Calculated properties

SevenNet-l3i5 (machine-learned potential) gives FeSi-type AuBe (001) (9.3 Å thick) a surface energy of 0.8 J/m2.
DFT-PBEsol gives monoclinic BaNi2As2 (001) (#12) (7.8 Å thick) a work function of 4.1 eV.
SevenNet-l3i5 (machine-learned potential) gives NaCl-type SnSe (001) (8.9 Å thick) a surface energy of 0.2 J/m2.
PBE0@PBE gives the (10-10) surface of wurtzite GaP (P63mc) (10.0 Å film) an electron affinity of 3.2 eV. As measured, GaP (F-43m) has an electron affinity of 4 eV (300 K).
DFT-PBE predicts that orthorhombic PdSi (100) (11.1 Å thick) has a work function of 4.8 eV.
DFT (LDA) predicts that a tantalum-on-tungsten substitution in tetragonal ordered W0.5Mo0.5O3 (#99) (1 out of 4) has a substitution energy of -0.5 eV.
PET-MAD-S 1.6 (machine-learned potential) predicts that hexagonal RbC8 (#191) (remark: without LO-TO splitting) has a highest zone-center phonon of 1105 cm-1. Experiment gives RbC8 (Fddd) a highest zone-centre phonon of 1490 cm⁻¹ (4 K, Raman).
WC gives a neutral Nb vacancy in NbO2 (I41/a) (24-atom cell, Nb-rich) (remark: doubtful: it includes the strain energy of another functional's geometry) a formation energy of 3.2 eV.
DFT-PBEsol gives orthorhombic TiTaAl2 (#47) a density of states within about 0.2 eV of the Fermi level of 0.632 states/eV per atom, a mean Fermi velocity of 4.118 10⁵ m/s, a shear modulus (Hill average) of 72.20 GPa, a Young's modulus (Hill average) of 185.5 GPa, a Poisson's ratio (Hill average) of 0.284 and a longitudinal speed of sound in a polycrystal of 5.720 km/s.
PET-OMat-S (machine-learned potential) gives fcc Yb (001) (10.7 Å thick) a surface energy of 0.9 J/m2.
DFT (LDA) predicts that a 2D slab of tetragonal SnO (N = 2 layers) has an electron affinity of 3.9 eV. As measured, SnO (P4/nmm) has an electron affinity of 3.8 eV (printed film about 4 nm thick, UPS).
DFT-r2SCAN gives orthorhombic VOCl (#59) a largest spin moment on one atom of 1.859 μB. In the lab, it shows an ordered moment of 1.48 μB (orthorhombic, for V, 4 K).
PBE+D3 predicts that a 2D slab of trigonal PbSiN2 (#156) (1 layer thick) has a theoretical band gap of 1.3 eV.
DFT-PBE gives WC-type NbN (11-20) (7.3 Å thick) a density of states within about 0.2 eV of the Fermi level of 0.557 states/eV per atom.
DFT-PBE predicts that cubic Al3Zn (#221) has a lattice constant a of 4.024 Å.
PBE+D3(BJ) gives a sheet of SnSSe (P3m1) (4 layers) a theoretical band gap of 0.8 eV. When SnSSe (alloy, P-3m1) is measured, the band gap is 1.59 eV (nanostructure, diffuse reflectance).
AM05 gives neutral interstitial selenium in rhombohedral Al2Se3 (#146) (supercell size: 30 atoms, chemical potential limit: Al-rich) (remark: doubtful: it includes the strain energy of another functional's geometry) a formation energy of 2.0 eV.
DFT-PBEsol gives neutral antisite hafnium on the tin sublattice (site 2 of 2) in monoclinic HfSnO4 (#8) (36-atom simulation cell, with respect to the elemental phases) (remark: doubtful) a formation energy of -5.6 eV.
rVV10 predicts that a 2D slab of 2H-SnS2 (N = 3 layers) has an electron affinity of 5.5 eV. When SnS2 (P-3m1) is measured, the electron affinity is 4.16 eV (single crystal, 300 K, slight surface contamination, possible band bending, XPS and IPES).
DFT-PBEsol gives orthorhombic ZrTiNbN3 (010) (#44) (8.9 Å thick) (remark: doubtful) a density of states within about 0.2 eV of the Fermi level of 0.500 states/eV per atom.
DFT-PBEsol predicts that TaNbVN3 (P-6) has a lattice constant a of 5.083 Å and a lattice constant c of 2.808 Å.
DFT (LDA) gives a sheet of BiAs2Sb3Se4Te5 an energy of mixing from Bi3Sb3Se4Te5 and As3Sb3Se4Te5 as such sheets of 6.421 meV/atom.
PET-MAD-S 1.6 (machine-learned potential) gives the (001) surface of MoCo2B4 (Immm) (6.2 Å film) a surface energy of 2.5 J/m2.
DFT-PBEsol gives W3MoO12 (Pmm2) a lattice constant a of 5.297 Å, a lattice constant b of 10.60 Å and a lattice constant c of 3.960 Å.